PBEsol predicts that monoclinic HfO2 (space group P21/c) (remark: without LO-TO splitting) has a top optical phonon of 756 cm⁻¹. When HfO2 (P21/c) is measured, the highest zone-centre phonon is 774 cm⁻¹ (monoclinic, highest Raman-active mode, Raman spectroscopy).
MACE-MPA-0 (machine-learned potential) predicts that TaV$_2$N$_3$ (space group Cm) (remark: without LO-TO splitting) has a top optical phonon of 450 cm⁻¹.
MACE-MPA-0 (machine-learned potential) predicts that Ni$_2$AuAg (space group P2/m) (remark: without LO-TO splitting) has a top optical phonon of 226 cm⁻¹.
PW91 predicts that Na$_3$P (space group Fm-3m) (lattice fixed to that of Na$_3$As) (remark: without LO-TO splitting) has a top optical phonon of 165 cm⁻¹.
MACE-MPA-0 (machine-learned potential) predicts that TiMoC (space group P3m1) (remark: without LO-TO splitting) has a top optical phonon of 503 cm⁻¹.
EAM (force field) predicts that Al$_3$Ti$_2$ (space group R-3m) (remark: without LO-TO splitting) has a top optical phonon of 273 cm⁻¹.
PBEsol gives GaAlSb$_2$ (space group R3m) (remark: without LO-TO splitting) a top optical phonon of 317 cm⁻¹.
r²SCAN predicts that xenotime YPO$_4$ (space group I4$_1$/amd) (sheared by +4.5% between the [100] and [001] axes) (remark: without LO-TO splitting) has a top optical phonon of 1060 cm⁻¹. Measurements on unstrained YPO4 (I41/amd) find a highest zone-centre phonon of 1058 cm⁻¹ (Raman).
PBE gives GaBAsSb (space group R3m) (remark: without LO-TO splitting) a top optical phonon of 695 cm⁻¹.
PET-MAD-S 1.6 (machine-learned potential) gives SnSi$_5$C$_3$Ge$_3$ (space group P3m1) (remark: without LO-TO splitting) a top optical phonon of 853 cm⁻¹.
PET-OMat-S (machine-learned potential) gives CrSeO6 (space group P4mm) (remark: without LO-TO splitting) a top optical phonon of 1019 cm⁻¹.
PBEsol gives a sheet of C (+1% uniaxial strain in its plane, at right angles to a shortest lattice vector) (remark: without LO-TO splitting) a top optical phonon of 1569 cm⁻¹.
MACE-MPA-0 (machine-learned potential) gives CuZn$_3$O$_4$ (space group Amm2) (remark: without LO-TO splitting) a top optical phonon of 499 cm⁻¹.
GFN1-xTB (tight binding) gives β-tin Si ([110] axis strained uniaxially by -2.4%) (remark: without LO-TO splitting) a top optical phonon of 319 cm⁻¹. Experimentally, unstrained Si (diamond cubic, Fd-3m) has a highest zone-centre phonon of 520 cm⁻¹ (single crystal, micro-Raman).
PBEsol gives Na$_2$HCl (space group R-3m) (remark: without LO-TO splitting) a top optical phonon of 661 cm⁻¹.
BKS (force field) predicts that orthorhombic tridymite (SiO$_2$) (space group C222$_1$) ([100] axis strained uniaxially by +1.6%) (remark: without LO-TO splitting) has a top optical phonon of 1270 cm⁻¹. In the lab, unstrained SiO2 (rutile (stishovite), P42/mnm) shows a highest zone-centre phonon of 967 cm⁻¹ (Raman scattering).
PET-OMAD-S (machine-learned potential) predicts that Mg2STe (space group P3m1) (remark: without LO-TO splitting) has a top optical phonon of 338 cm⁻¹.
PET-OMat-S (machine-learned potential) predicts that TiRuO3 (space group R3c) (remark: without LO-TO splitting) has a top optical phonon of 617 cm⁻¹.
LDA predicts that Sc$_3$AlN$_4$ (space group Pm-3m) (remark: without LO-TO splitting) has a top optical phonon of 572 cm⁻¹.
r²SCAN predicts that Zn4S3Se (space group Pm) (remark: without LO-TO splitting) has a top optical phonon of 335 cm⁻¹.
LDA predicts that TiSnS$_4$ (space group P-3m1) ((0001)-plane biaxial strain: +1.6%) (remark: without LO-TO splitting) has a top optical phonon of 363 cm⁻¹.
PET-OMAD-S (machine-learned potential) predicts that BaPdZnAs$_2$ (space group C2/m) (remark: without LO-TO splitting) has a top optical phonon of 194 cm⁻¹.
rSCAN gives rock-salt InAs (remark: without LO-TO splitting) a top optical phonon of 113 cm⁻¹. As measured, InAs (F-43m) has a highest zone-centre phonon of 221.8 cm⁻¹ (polycrystal, 295 K, micro-Raman).
MACE-MPA-0 (machine-learned potential) gives LiTlSnSb$_2$ (space group P-4m2) (remark: without LO-TO splitting) a top optical phonon of 267 cm⁻¹.